PBEsol gives Ge-doped antipolar orthorhombic Pbca Hf0.5Zr0.5O2 with 6.25% of the cation sites occupied by Ge (epitaxially strained to the (111) plane of the polar phase at -3% biaxial strain, in its own lowest-energy orientation, single Hf15Zr15Ge2O64 SQS) (remark: not checked against measurements) a calculated E_gap (counting any defect levels) of 3.51 eV. ωB97M-V//PBE0-D3(BJ) predicts that the gas-phase reaction BCl2(NEt2) → BCl2(NHEt) + C2H4 (remark: not checked against measurements) has a ΔrH(298 K) of 78.9 kJ/mol, a free energy change ΔG for the reaction at 298 K, 1 bar of 26 kJ/mol, a free energy change ΔG for the reaction at 500 K, 1 bar of -11 kJ/mol and a free energy change ΔG for the reaction at 700 K, 1 bar of -47 kJ/mol. r2SCAN gives a Ga atom (with a share of the trapped electrons; neighbours O at 1.81, 1.84, 1.84 and 1.93 Å; nearest metal In at 3.00 Å; 2.29 Å from the defect) at an O vacancy (charge 0; the missing O was bonded to 1 In, 1 Ga and 2 Zn; nearest metals In at 1.6 Å, Zn at 1.8 Å, Ga at 2.3 Å, Zn at 2.8 Å and Ga at 3.4 Å) in InGaZnO4 (amorphous, quench rate = 270 K/ps) (remark: a learned potential made the glass) a n_s(defect) − n_s(no defect) within the same atom's sphere of 0.05. RPBE//rev-vdW-DF2 gives aluminum chloride (C2/m) (remark: not checked against measurements) a heat of formation of -1.43 eV/atom. Experimentally, it has a formation enthalpy of -704.3 kJ/mol (298.15 K, evaluated thermochemical table).